First-principles data

Formula & Space group & System & experimental value & Functional & Remark & Result \\
\hline
ZrSe2 & Pca21 & - & - & MACE-MPA-0 (machine-learned potential) & - & mean atomic volume 23 Å³/atom \\
Zr2HfGeSi2N8 & Cm & - & - & MACE-MPA-0 (machine-learned potential) & - & incompressibility 133 GPa \\
Sb5As3 & Cm & - & - & PET-MAD-S 1.6 (machine-learned potential) & doubtful: it relaxed to a cell whose proportions differ from the given one's by over 8% & incompressibility 24 GPa \\
ordered Sn0.25Ge0.25Si0.5O2 & C2 & +1.6% uniaxial strain along [100], other dimensions held & - & HSE06@PBE & - & calculated band gap 5.3 eV \\
Cs2MnZnF6 & P4/mmm & - & - & PBE+U & - & maximum atom-resolved spin moment 4.670 μB \\
PtSn4 & Ccce & -1.2% biaxial strain in the (001) plane & - & r2SCAN & - & longest Sn bond length in the first coordination shell 3.019 Å; (001) out-of-plane strain 0.856 % \\
MgZnO2 & R-3m & +0.75% biaxial strain in the (0001) plane & - & PBE & - & lowest optical-branch frequency at the BZ center (negative for an imaginary mode) 146.5 1/cm \\
Ag3Cu3Sn2 & Pmm2 & - & - & PBE & doubtful: it includes the strain energy of another functional's geometry & ΔHf 0.1 eV atom⁻¹ \\
tungsten disulphide & - & isolated sheet, +1% biaxial strain in its plane & - & Stillinger-Weber (force field) & - & lowest optical-branch frequency at the BZ center (negative for an imaginary mode) 276.4 1/cm \\
ordered Mg0.2Cd0.8S & I-4 & - & - & PBEsol & - & ΔHf -0.8 eV atom⁻¹ \\
ordered GaTe0.25Se0.625S0.125 & P3m1 & -1.5% uniaxial strain along [11-20], other dimensions held & - & HSE06@PBE & - & calculated band gap 0.9 eV \\
SrNbO3 & P4/mbm & +1.6% uniaxial strain along [001] & - & PBEsol & - & density of states N(E) averaged over approximately EF ± 0.2 eV 0.253 states/eV per atom \\
VW3CN3 & P3m1 & +2.25% shear strain between [11-20] and [1-100] & - & PBEsol & - & ⟨dNN⟩ 2.137 Å; shortest W–neighbor distance in the first coordination shell 2.137 Å; longest W bond length in the first coordination shell 2.197 Å \\
theta-aluminium oxide & - & +1.5% shear strain between [010] and [100] & - & AM05 & - & hole eff. mass (directional harmonic avg.) 3.760 m0; strain energy per atom 0.767 meV atom⁻¹; shear stress τ 1.721 GPa \\
TaNbTiSi6 & P2 & - & - & PBE & - & ΔHf -0.5 eV atom⁻¹ \\
S & P3221 & +1.5% uniaxial strain along [1-100] & unstrained S (Fddd): highest zone-centre phonon 476.8 cm⁻¹ (vibrational spectroscopy below 20 K) & PET-MAD-S 1.6+D3(BJ) (machine-learned potential) & without LO-TO splitting & highest optical phonon frequency at Γ 459 1/cm \\
ordered Ga0.75Al0.25N & Cm & -1% biaxial strain in the (001) plane & Ga0.75Al0.25N (alloy, P63mc): band gap 3.95 eV (film, 106 nm, 300 K, spectroscopic ellipsometry) & HSE06@PBE & - & calculated band gap 3.6 eV \\
ordered InCl0.5I0.5 & Amm2 & - & - & LDA & without LO-TO splitting & highest optical phonon frequency at Γ 128 1/cm \\
ordered WS0.5Se1.5 & - & isolated sheet & - & r2SCAN & - & hole eff. mass (directional harmonic avg.) 0.421 m0 \\
Hf3InN4 & Pm-3m & - & - & PBEsol & - & ΔHf -1.3 eV atom⁻¹ \\
ordered In0.25Sc0.25Al0.5N & P3m1 & at 6 GPa & - & PBE & - & mean atomic volume 12 Å³/atom \\
ordered SnS0.5Te0.5 & Cm & -1% uniaxial strain along [100] & - & PET-MAD-S 1.6 (machine-learned potential) & - & strain energy per atom 0.211 meV atom⁻¹; uniaxial stress (tension positive) -0.223 GPa \\
ordered Sn0.5Si0.25Ge0.25O2 & P1 & +1.6% biaxial strain in the (010) plane, other dimensions held & - & PBE0 & - & calculated direct gap Eg,dir 4.998 eV \\
BaSrIn2O5 & Cc & +1% uniaxial strain along [100] & - & PBE & - & strain energy per atom 0.438 meV atom⁻¹; uniaxial stress (tension positive) 0.834 GPa \\